First-principles data

r2SCAN+D4 gives a sheet of Ga6Te4SeS (Cm) (2 layers) a calculated smallest direct gap of 1.727 eV. rVV10 gives a sheet of CaTlBr3 (P21/m) (1 layer) a calculated smallest direct gap of 3.670 eV. r2SCAN predicts that the (010) facet of CsTlCu2Cl4 (I222, #23) (4.0 Å thick film) has a calculated smallest direct gap of 3.161 eV. HSE06 predicts that barium metatantalate (P-31m, #162) has a calculated smallest direct gap of 6.117 eV. In experiments on BaTa2O6 (tetragonal, P4/mbm), the band gap is 3.8 eV. HSE06 predicts that the (11-20) facet of TiMo2SiC4 (P3m1, #156) (8.3 Å thick film) has a calculated smallest direct gap of 0.390 eV. HISS predicts that the (110) facet of lanthanum yttrium sulfide (P2_1/m, #11) (10.6 Å thick film) has a calculated smallest direct gap of 2.776 eV. r2SCAN gives the (100) surface of Fr2NbSeBr5 (I4mm) (3.8 Å film) a calculated smallest direct gap of 1.855 eV. rVV10 gives ScSbSe2Te (Cm, #8) a calculated smallest direct gap of 0.549 eV. TM gives the (11-20) facet of InGa3N2As2 (P3m1, #156) (5.4 Å thick film) a calculated smallest direct gap of 0.923 eV. HSE06 predicts that tungsten dinitride (P6_422, #181) has a calculated smallest direct gap of 1.788 eV. HSE12 predicts that a two-dimensional structure of NbSe2Cl2 (P-1, #2) (1L nanosheet) has a calculated smallest direct gap of 2.479 eV. HISS+SOC gives the (001) facet of PbVO3Cl (Pnma, #62) (10.7 Å thick film) a calculated smallest direct gap of 3.475 eV. Experimentally, bulk PbVO3Cl (Pnma) has a band gap of 2.25 eV (powder, diffuse reflectance).